Computed values

| formula | space group | case | experiment | method | remark | result |
|---|---|---|---|---|---|---|
| Al3GaSb4 | Pm | substitutional In on the Ga site, 1 in every 4 substituted | - | r2SCAN+rVV10+SOC | doubtful: it includes the strain energy of another functional's geometry | substitution energy 0.01 eV |
| SnCoMn2 | F-43m | - | a = 6.059 Å (polycrystal, powder XRD) | DFT-PBEsol | doubtful | lattice constant a 5.918 Å |
| (10-10)-oriented In3Cu2Au3Pd surface | P-62m | 6.6 Å thick film | - | DFT-HSE06 | doubtful: it includes the strain energy of another functional's geometry | surface energy 1.00 J/m2 |
| NiZn3O4 | Cmmm | - | - | DFT-HSE06 | not the ground state | elastic Debye temperature 539.4 K |
| AlIn4As3Sb2 | P1 | substitutional Hf on the In site (site 2 of 4), 1 in every 12 substituted | - | HSEsol | doubtful | net spin moment of the cell 0.000 μB; largest spin moment on one atom 0.000 μB |
| Ga6Al2N7P | P3m1 | As substituting for N (site 3 of 7), 3.57% As | - | DFT-HSE06 | - | density of states within about 0.4 eV of the Fermi level 0.028 states/eV per atom |
| Zr5In3 | - | (110) film, about 8 Å thick ({101} on the underlying tetragonal axes), with Ga for the outermost In | - | DFT-r2SCAN | - | density of states within about 0.2 eV of the Fermi level 1.259 states/eV per atom |
| Ga3Al5P5Sb3 | Pmm2 | Si substituting for Al (site 2 of 5), 1 in 10 | - | PET-MAD-S 1.6 (machine-learned potential) | - | substitution energy 1.34 eV |
| Al2Ru | I4/mmm | substitutional Cd on the Ru site, 1 in every 16 substituted | undoped Al2Ru (Fddd): band gap = 0.3 eV (polycrystal, 95% dense, Arrhenius fit of resistivity above 500 K) | DFT-HSE06 | - | calculated widest gap near the Fermi level 0.470 eV; calculated gap between filled and empty levels 0.470 eV |
| LaNa3Cl6 | R-3 | - | - | HSE12s | - | calculated smallest direct gap 6.897 eV; hole mass (harmonic mean over directions) 3.049 m_e |
| InSb5Te9 | P3m1 | neutral Te vacancy (site 4 of 9), 45-atom cell, from the pure elements | - | DFT-HSE06 | doubtful: it includes the strain energy of another functional's geometry | defect formation energy 1.51 eV |
| NbC2 (niobium dicarbide) | P63/mmc | - | - | DFT (LDA) | - | calculated band gap 0.00 eV |